ordered Cd0.5Hg0.25Zn0.25Se0.75S0.25 (Pmm2, no. 25) (+1.2% isotropic strain within the (001) plane) was studied in HSE06 hybrid DFT, where its lowest ω_opt(Γ) (< 0 if imaginary) equals 30.86 cm-1.
TeSe2 (C2, no. 5) was studied in r²SCAN+D3(BJ), where its volume per atom equals 29.0 Å³ per atom.
Within HSE06 hybrid DFT, tantalum ruthenium carbide (TaRuC) (P-62m, no. 189) is found to have a calculated bandgap energy of 0.00 eV.
Within LAK, L12 Cu3Al (Pm-3m, no. 221) is found to have a volume per atom of 12.7 Å³ per atom.
SnB2TiO6 (R-3) (-0.8% biaxial strain in the (11-20) plane) was studied in HSE06 hybrid DFT, where its calculated smallest direct gap equals 3.149 eV.
LiZnP (F-43m) (-2% biaxial strain in the (111) plane) was studied in r2SCAN meta-GGA, where its calculated bandgap energy equals 1.46 eV. When unstrained LiZnP (F-43m) is measured, the band gap is 2.04 eV (optical measurement at room temperature).
GaAl2As2Sb (Imm2) (+1.2% biaxial strain in the (010) plane) was studied in r2SCAN meta-GGA (remark: without LO-TO splitting), where its highest phonon wavenumber at q = 0 (without LO–TO splitting) equals 347 cm-1.
Within r2SCAN meta-GGA, intermetallic TaNi (P4/nmm, no. 129) (-0.75% isotropic strain within the (001) plane) is found to have a calculated bandgap energy of 0.00 eV.